Simulation summary

## rocksalt strontium telluride in Fm-3m
HSE06 results
calculated direct band gap: 3.26 eV
calculated energy gap including spin-orbit interaction: 2.14 eV
calculated SOC-corrected minimum direct gap: 3.00 eV
experiment: smallest direct gap = 3.6 eV (optical spectroscopy)

## tetragonal TbSF in P4/nmm
HSE06 results
remark: 4f levels left out
calculated direct band gap: 2.17 eV

## triclinic C6H14Cl2FeNO5 in P-1
HSE06 results
calculated direct band gap: 3.64 eV

## Li6AsS5At in P1
r2SCAN results
calculated direct band gap: 1.60 eV
calculated energy gap including spin-orbit interaction: 1.20 eV
calculated SOC-corrected minimum direct gap: 1.20 eV

## laffittite (AgHgAsS3)
HSE06 results
calculated direct band gap: 2.24 eV
calculated energy gap including spin-orbit interaction: 2.09 eV
calculated SOC-corrected minimum direct gap: 2.24 eV
experiment: band gap = 1.9 eV (powder), optical gap = 1.9 eV (at an unstated temperature)

## cubic VMnIrAl in F-43m
HSE06 results
calculated direct band gap: 0.98 eV
calculated energy gap including spin-orbit interaction: 0.49 eV
calculated SOC-corrected minimum direct gap: 0.92 eV

## trigonal Rb3TlMn2Br8 in P-3m1
r2SCAN+U+rVV10 results
calculated direct band gap: 3.95 eV
calculated energy gap including spin-orbit interaction: 3.65 eV

## hexagonal CeYH2Br4 in P-6m2
HSE06 results
calculated direct band gap: 3.96 eV

## Li10Se4S in R-3m
HSE06 results
calculated direct band gap: 4.46 eV
calculated energy gap including spin-orbit interaction: 3.68 eV
calculated SOC-corrected minimum direct gap: 4.32 eV

## triclinic CsTiSn2Cl8 in P-1
r2SCAN+U+rVV10 results
calculated direct band gap: 2.01 eV
calculated energy gap including spin-orbit interaction: 1.97 eV

## rhombohedral Rb2Pu3TiO12 in R-3m
HSE06 results
calculated direct band gap: 2.27 eV

## triclinic C11H9Cl2N3O5 in P-1
HSE06 results
calculated direct band gap: 3.55 eV
calculated energy gap including spin-orbit interaction: 3.55 eV